Simulation summary

crystal & symmetry & theory & remark & result & lab value \\
\hline
hexagonal ZnTe & P6$_{3}$mc, No. 186 & Stillinger-Weber (force field) & - & volume 28.4 Å³ per atom & volume = 27.59 Å³/atom (diffraction) \\
FeNiB$_{2}$ & Pmc2$_{1}$, No. 26 & SCAN & doubtful: it includes the strain energy of another functional's geometry & energy of formation -0.24 eV per atom & - \\